Simulation summary

We ran SevenNet-l3i5 (machine-learned potential) on ordered In0.5Al0.5O in R-3m (remark: without LO-TO splitting) and found that its ω_max(Γ) is 568 cm^-1.
We ran r2SCAN on KNa3Ga6 in I4mm (remark: doubtful: so small a gap may close between the k-points) and found that its theoretical band-gap energy is 0.03 eV.
We ran SevenNet-0 (machine-learned potential) on Al6P3AsSb2 in Pm and found that its bulk modulus K is 69 GPa.
When NaCl-type SnSb ((001) plane strained biaxially by +0.8%) is calculated with PBEsol, the ρ_calc is 6.973 g/cm³, the ⟨d_NN⟩ is 3.039 Å, the shortest center-to-vertex distance in the Sn coordination polyhedron is 3.039 Å, the first-shell Sn bond distance (max.) is 3.069 Å and the out-of-plane strain normal to (001) is -0.180 %. When unstrained SnSb (B1, Fm-3m) is measured, the density is 6.94 g/cm³.
When Cs3RbCl4 in Cmmm is calculated with HSE06@PBE, the theoretical min. direct gap is 6.213 eV.
When SrBaHf2O6 in P4/mmm (uniaxial strain ∥ [110]: -0.5%) is calculated with PET-OMAD-S (machine-learned potential), the mean atomic volume is 14.0 Å^3/atom.
We ran SevenNet-l3i5 (machine-learned potential) on delafossite CuInO2 in R-3m (+0.8% biaxial strain in the (11-20) plane) and found that its frequency of the lowest Γ-point optical mode (negative values denote imaginary frequencies) is 119.0 cm^-1.
When Ta2W3 in Fmmm (uniaxial strain ∥ [100]: -2%) is calculated with PBEsol, the electronic density of states near the Fermi level (within about 0.2 eV) is 0.525 states/eV per atom, the strain energy per atom is 6.887 meV/atom and the tension-positive uniaxial stress is -7.185 GPa.
We ran PBEsol on Al3PAs2 in Cmc2_1 (uniaxial strain ∥ [010]: -1.5%) and found that its frequency of the lowest Γ-point optical mode (negative values denote imaginary frequencies) is 72.91 cm^-1, its direction-averaged optical dielectric constant is 9.148 and its static refractive index n(0) averaged over directions is 3.025.
We ran r2SCAN on Li2CaTa2O7 in I4/mmm and found that its heat of formation is -3.05 eV atom⁻¹.
When MgSnN2 in R3m ((11-20) plane strained biaxially by +3%) is calculated with LDA, the mean atomic volume is 14.6 Å^3/atom.
We ran LDA on Co2As in P4/nmm and found that its electronic density of states near the Fermi level (within about 0.2 eV) is 1.360 states/eV per atom, its spin polarisation in the vicinity of the Fermi level is -45.95 % and its largest on-site spin moment is 0.438 μB.
When ordered Hf0.5Ti0.5N in P4/mmm is calculated with PBEsol, the electronic density of states near the Fermi level (within about 0.2 eV) is 0.392 states/eV per atom and the average Fermi velocity is 7.689 10⁵ m/s.
We ran PBE on In3GaP2As2 in Cm and found that its heat of formation is -0.25 eV atom⁻¹.
When Al3CuS3Te2 in P-62m is calculated with PBE, the heat of formation is -0.42 eV atom⁻¹.
We ran PBE on R8 Si in R-3 and found that its ρ_calc is 2.561 g/cm³, its ⟨d_NN⟩ is 2.365 Å, its a-axis length is 9.445 Å, its cell length c is 5.656 Å and its shortest Si nearest-neighbor distance is 2.360 Å. Experimentally, Si (Fd-3m) has a density of 2329 kg/m³ (293 K).
We ran LDA on MgZn7O8 in Pm (+1.6% uniaxial strain along [010]) and found that its theoretical min. direct gap is 1.031 eV.
We ran PBE on Ga2AlN3 in Cm ((001) plane strained biaxially by +1.5%) and found that its theoretical band-gap energy is 2.24 eV. When Ga2AlN3 (alloy, P63mc) is measured, the band gap is 4.09 eV (film, photoluminescence peak).
We ran PBEsol on SrLaGaO4 in I4mm (+1.5% biaxial strain in the (110) plane) and found that its out-of-plane strain normal to (110) is -1.197 %.
We ran LAK on In2GaN3 in Cm and found that its theoretical min. direct gap is 0.664 eV.
When Mo3VS8 in P-6m2 is calculated with PBE (remark: doubtful: it includes the strain energy of another functional's geometry), the heat of formation is -0.87 eV atom⁻¹.
We ran PBEsol on CdZnW2O8 in P2 (uniaxial strain ∥ [010]: +1%) and found that its mean atomic volume is 11.8 Å^3/atom.
When Pb2HfSnO6 in Pmm2 is calculated with HSE06@PBE, the theoretical min. direct gap is 3.934 eV.
When hcp Ti is calculated with LDA, the electronic density of states near the Fermi level (within about 0.2 eV) is 1.146 states/eV per atom, the average Fermi velocity is 2.667 10⁵ m/s and the structural energy difference ΔE relative to the fcc phase is -52.87 meV/atom.
When Ni3Sn in Pmmn is calculated with PBEsol, the ρ_calc is 9.848 g/cm³, the ⟨d_NN⟩ is 2.525 Å, the a-axis length is 4.211 Å, the b-axis lattice constant is 5.261 Å, the cell length c is 4.488 Å and the avg. NN distance at the Ni site (12 neighbors) is 2.597 Å.
We ran r2SCAN on Mg2ScNbO6 in P4/mmm (remark: doubtful) and found that its directionally averaged hole effective mass (harmonic mean) is 1.700 m_0.
When Ca2TiRuO6 in P4/mmm is calculated with PBE (remark: doubtful), the largest on-site spin moment is 0.312 μB.
We ran rVV10 on AlB2N2As in Cm and found that its theoretical band-gap energy is 1.16 eV.
We ran r2SCAN on ordered Ta0.5Nb0.5C in Cm (uniaxial strain ∥ [001]: -0.5%) and found that its electronic density of states near the Fermi level (within about 0.4 eV) is 0.316 states/eV per atom.
We ran PBE on SiNbTa2O8 in P-4m2 and found that its ρ_calc is 7.952 g/cm³, its ⟨d_NN⟩ is 1.983 Å, its a-axis length is 3.500 Å, its cell length c is 10.41 Å and its avg. NN distance at the Nb site (4 neighbors) is 2.005 Å.
We ran LDA on Ba2HfSi2O8 in P4bm and found that its heat of formation is -3.44 eV atom⁻¹.
We ran SCAN on Li3Fe3PdO8 in R-3m and found that its largest on-site spin moment is 4.127 μB.